Calculated properties

When sodium iodide (NaI) [#225] is calculated with HSEsol (remark: without LO-TO splitting), the maximum zone-center phonon frequency (no LO-TO splitting) is 117 cm⁻¹. Experimentally, NaI (Fm-3m) has a highest zone-centre phonon of 115 cm⁻¹ (film, far-infrared transmission).
We ran vdW-DF3-opt2 on chalcopyrite-type ZGP (remark: without LO-TO splitting) and found that its maximum zone-center phonon frequency (no LO-TO splitting) is 380 cm⁻¹. Experiment gives it a highest zone-centre phonon of 399 cm⁻¹ (optical phonon spectroscopy).
We ran PET-OMat, harmonic, on a structure that the potential relaxed and DFT didn't on thiospinel zinc thiochromite (remark: without LO-TO splitting) and found that its maximum zone-center phonon frequency (no LO-TO splitting) is 368 cm⁻¹.
We ran revPBE on hexagonal close-packed zinc metal (remark: without LO-TO splitting) and found that its maximum zone-center phonon frequency (no LO-TO splitting) is 132 cm⁻¹. Measurements on it find a highest zone-centre phonon of 4.57 THz (hcp, 80 K, Γ3+ mode).
When ZnMn2O4 [I41/amd] is calculated with PBE+D3 (remark: without LO-TO splitting), the maximum zone-center phonon frequency (no LO-TO splitting) is 649 cm⁻¹. Measurements on it find a highest zone-centre phonon of 679 cm⁻¹ (tetragonal spinel, ceramic, 300 K, micro-Raman scattering).
When γ-cuprous iodide [#216] is calculated with LAK (remark: without LO-TO splitting), the maximum zone-center phonon frequency (no LO-TO splitting) is 108 cm⁻¹. Experiment gives it a highest zone-centre phonon of 126 cm⁻¹ (300 K, inelastic neutron scattering).
When xenotime YPO4 [I41/amd] is calculated with SCAN (remark: without LO-TO splitting), the maximum zone-center phonon frequency (no LO-TO splitting) is 1062 cm⁻¹. As measured, it has a highest zone-centre phonon of 1058 cm⁻¹ (Raman).
We ran MS2 on matlockite-type bismuthyl iodide (remark: without LO-TO splitting) and found that its maximum zone-center phonon frequency (no LO-TO splitting) is 448 cm⁻¹.
When Ti2AlC MAX phase [P63/mmc] is calculated with r²SCAN0 (remark: without LO-TO splitting), the maximum zone-center phonon frequency (no LO-TO splitting) is 671 cm⁻¹.
When Nb2AlC MAX phase [P63/mmc] is calculated with r²SCAN-L (remark: without LO-TO splitting), the maximum zone-center phonon frequency (no LO-TO splitting) is 621 cm⁻¹.
When rutile magnesium difluoride [#136] is calculated with r²SCAN+rVV10 (remark: without LO-TO splitting), the maximum zone-center phonon frequency (no LO-TO splitting) is 524 cm⁻¹. In the lab, it shows a highest zone-centre phonon of 511.2 cm⁻¹ (rutile, single crystal, 300 K, Raman spectroscopy).
When nickel monoxide (NiO) [#225] is calculated with r²SCAN+D4 (remark: without LO-TO splitting), the maximum zone-center phonon frequency (no LO-TO splitting) is 390 cm⁻¹. In the lab, NiO (Fm-3m) shows a highest zone-centre phonon of 399 cm⁻¹ (at room temperature, by infrared reflectivity, on a single crystal).
We ran MS2 on corundum-type Mg4Ta2O9 [P-3c1] (remark: without LO-TO splitting) and found that its maximum zone-center phonon frequency (no LO-TO splitting) is 820 cm⁻¹. In the lab, it shows a highest zone-centre phonon of 823 cm⁻¹ (powder, 84 K, Raman scattering).
When scheelite-type SrMoO4 [I41/a] is calculated with RPBE (remark: without LO-TO splitting), the maximum zone-center phonon frequency (no LO-TO splitting) is 861 cm⁻¹. When it is measured, the highest zone-centre phonon is 887 cm⁻¹ (powder, Raman).
When zinc(II) selenide (ZnSe) is calculated with BEEF-vdW (remark: without LO-TO splitting), the maximum zone-center phonon frequency (no LO-TO splitting) is 188 cm⁻¹. In the lab, it shows a highest zone-centre phonon of 205 cm⁻¹ (zinc blende, powder, 300 K, Raman scattering).
We ran revPBE on tungsten(VI) oxytetrachloride (WOCl$_{4}$) [#79] (remark: without LO-TO splitting) and found that its maximum zone-center phonon frequency (no LO-TO splitting) is 1005 cm⁻¹.
When muriate of potash (KCl) is calculated with PET-OMat, harmonic, on a structure that the potential relaxed and DFT didn't (remark: without LO-TO splitting), the maximum zone-center phonon frequency (no LO-TO splitting) is 125 cm⁻¹. Measurements on it find a highest zone-centre phonon of 145.4 cm⁻¹.
We ran PET-OMat, harmonic, on a structure that the potential relaxed and DFT didn't on cadmium(II) chloride (CdCl$_{2}$) [#166] (remark: without LO-TO splitting) and found that its maximum zone-center phonon frequency (no LO-TO splitting) is 206 cm⁻¹.
We ran BLYP on chalcopyrite copper iron disulfide (remark: without LO-TO splitting) and found that its maximum zone-center phonon frequency (no LO-TO splitting) is 329 cm⁻¹.
We ran optB88-vdW on orthorhombic antimony(III) selenide (remark: without LO-TO splitting) and found that its maximum zone-center phonon frequency (no LO-TO splitting) is 211 cm⁻¹. In experiments on it, the highest zone-centre phonon is 213.3 cm⁻¹ (orthorhombic Pbnm, single crystal, Raman spectroscopy).
We ran vdW-DF-cx on 1T-platinum(IV) sulfide [#164] (remark: without LO-TO splitting) and found that its maximum zone-center phonon frequency (no LO-TO splitting) is 330 cm⁻¹. Experimentally, PtS2 (P-3m1) has a highest zone-centre phonon of 343 cm⁻¹ (film, Raman).
We ran HSE06+D3 on cubic silicon diphosphate [#205] (remark: without LO-TO splitting) and found that its maximum zone-center phonon frequency (no LO-TO splitting) is 1392 cm⁻¹. Experimentally, SiP2O7 (Pa-3) has a highest zone-centre phonon of 1234 cm⁻¹ (cubic, polycrystal, Ag mode, Raman spectroscopy).
When kyawthuite (bismuth antimonate) [#15] is calculated with PET-OMAD, harmonic, on a structure that the potential relaxed and DFT didn't (remark: without LO-TO splitting), the maximum zone-center phonon frequency (no LO-TO splitting) is 722 cm⁻¹. Experiment gives it a highest zone-centre phonon of 783 cm⁻¹ (powder, Raman).
When BaMnO3 [P63mc] is calculated with PBE+D3 (remark: without LO-TO splitting), the maximum zone-center phonon frequency (no LO-TO splitting) is 653 cm⁻¹. As measured, it has a highest zone-centre phonon of 660 cm⁻¹ (single crystal, 295 K, Raman).
We ran r²SCAN0 on tetragonal strontium tungsten oxide (remark: without LO-TO splitting) and found that its maximum zone-center phonon frequency (no LO-TO splitting) is 975 cm⁻¹. In experiments on SrWO4 (I41/a), the highest zone-centre phonon is 921 cm⁻¹ (room-temperature Raman scattering).
When roquesite (copper indium disulfide) is calculated with rVV10 (remark: without LO-TO splitting), the maximum zone-center phonon frequency (no LO-TO splitting) is 299 cm⁻¹. In the lab, CuInS2 (I-42d) shows a highest zone-centre phonon of 328 cm⁻¹ (infrared spectroscopy).
We ran r²SCANh on AlTa$_{2}$C MAX phase [#194] (remark: without LO-TO splitting) and found that its maximum zone-center phonon frequency (no LO-TO splitting) is 680 cm⁻¹.
We ran RPBE on rock salt cadmium(II) oxide (remark: without LO-TO splitting) and found that its maximum zone-center phonon frequency (no LO-TO splitting) is 207 cm⁻¹. As measured, it has a highest zone-centre phonon of 262 cm⁻¹ (rocksalt, infrared measurements).
We ran revTPSS on pyrochlore yttrium dititanate (remark: without LO-TO splitting) and found that its maximum zone-center phonon frequency (no LO-TO splitting) is 767 cm⁻¹.
We ran vdW-DF2 on hexagonal cadmium(II) sulfide (remark: without LO-TO splitting) and found that its maximum zone-center phonon frequency (no LO-TO splitting) is 264 cm⁻¹. Experiment gives CdS (F-43m) a highest zone-centre phonon of 246 cm⁻¹ (film, 4.1 nm, 100 K, in situ resonant Raman).
When titanium mononitride (TiN) is calculated with r²SCAN, harmonic (remark: without LO-TO splitting), the maximum zone-center phonon frequency (no LO-TO splitting) is 522 cm⁻¹.
When delafossite LaCuO2 [R-3m] is calculated with r²SCAN+rVV10 (remark: without LO-TO splitting), the maximum zone-center phonon frequency (no LO-TO splitting) is 658 cm⁻¹. Experimentally, it has a highest zone-centre phonon of 652 cm⁻¹ (3-layer polytype, powder, Raman).